At the DFT-r2SCAN level, SiSn [Cm] ((001) in-plane biaxial strain of -0.75%) shows an average volume per atom of 26.6 Å3/atom. At the DFT (LDA) level, gray tin (tin) shows a DOS within ~0.2 eV of E_F of 0.029 states/eV per atom, a modulus of rigidity (Hill average) of 27.51 GPa, an E_VRH of 68.73 GPa, an elastic tensor component C11 of 72.11 GPa, an elastic tensor component C12 of 32.40 GPa and an elastic tensor component C44 of 34.23 GPa. Experiment gives Sn (Fd-3m) a C11 of 69 GPa (gray tin, 300 K), a C12 of 29 GPa (diamond) and a C44 of 36.2 GPa (inelastic neutron scattering). Experiment gives Sn (I41/amd) a Young's modulus of 50 GPa. Experiment gives Sn (tetragonal, I41/amd) a shear modulus of 18 GPa (298 K). At the DFT (LDA) level, GeSc₂Te₄ [I4̄m2] shows a heat of formation of -0.85 eV atom⁻¹. According to DFT-PBE, GeSi₅ [P3m1] has a calculated min. direct gap of 1.354 eV. According to MACE-MPA-0 (machine-learned potential), HfZrGe₂O₈ [I4̄] ((001) in-plane biaxial strain of -1.5%) has an average volume per atom of 10.5 Å3/atom. At the MACE-MPA-0 (machine-learned potential) level, a 2D form of Mo₂SSe₃ shows a heat of formation of -0.73 eV atom⁻¹. According to DFT-PBEsol, EuGeN₂ [P3m1] ((0001) in-plane biaxial strain of -1%) (remark: doubtful) has a DOS within ~0.2 eV of E_F of 0.771 states/eV per atom and a spin polarization near the Fermi level of 88.37 %. According to optB88-vdW, Na4SiCS6 [C2] (remark: doubtful: it includes the strain energy of another functional's geometry) has a heat of formation of -0.87 eV atom⁻¹.